DFT results

TbAuBi (P6$_{3}$mc, hexagonal) | r²SCAN | formation energy from the elements -0.7 eV per atom
Ba2YRuO6 (Fm-3m) | r2SCAN+rVV10 | volume 14 Å³ per atom; vs experimental value: volume 14.50 Å³/atom (diffraction)
La$_{3}$O$_{2}$S$_{2}$ (R$\bar{3}$m, rhombohedral) | PBE | magnetic moment 0.0 μB/atom
CoU2O6 (P321) | r2SCAN+U | magnetic moment 0.1 μB/atom
Cs$_{3}$Cu$_{2}$Br$_{2}$Cl$_{3}$ (R32, rhombohedral) | HSE06 | calculated electronic band gap 3.9 eV
BaCu$_{2}$Se$_{2}$ (I4/mmm, tetragonal) | PBE | volume 22 Å³ per atom; vs experimental value: volume 21.52 Å³/atom (diffraction)
CdInBr$_{3}$ (Cmcm, orthorhombic) | DD-RSH-CAM with spin-orbit coupling | calculated E$_{g}$^dir − E$_{g}$ (DD-RSH-CAM) 0.21 eV
CaCo$_{4}$O$_{5}$ (Pbcn, orthorhombic) | r2SCAN+U | formation energy from the elements -1.6 eV per atom
Rb2CuFe(CN)6 (I4/mmm) | r²SCAN | site magnetic moment (max.) 0.73 μB | μ_0M_s 0.04 T
Cr$_{2}$S$_{3}$ (Pbcn, orthorhombic) | r²SCAN | magnetic moment 1.2 μB/atom
KNa$_{2}$FeF$_{6}$ (Fm$\bar{3}$m, cubic) | r2SCAN+U | volume 16 Å³ per atom
Cs$_{2}$VAsO$_{5}$ (Pma2, orthorhombic) | r²SCAN | volumetric mass density 4.06 g cm⁻³ | formation energy with respect to competing phases 31 meV/atom | energy of cohesion 4.69 eV per atom
CuSbSCl$_{2}$ (Cmcm, orthorhombic) | HSE06+D3 | formation energy from the elements -0.6 eV per atom
Zr2V3Os (P63/mmc) | r²SCAN | magnetic moment 0.0 μB/atom
beta-HfNBr | r²SCAN | formation energy from the elements -1.9 eV per atom
Sc$_{2}$Be$_{2}$C$_{2}$O (R$\bar{3}$m, rhombohedral) | r²SCAN | volumetric mass density 3.62 g cm⁻³ | energy of cohesion 6.19 eV per atom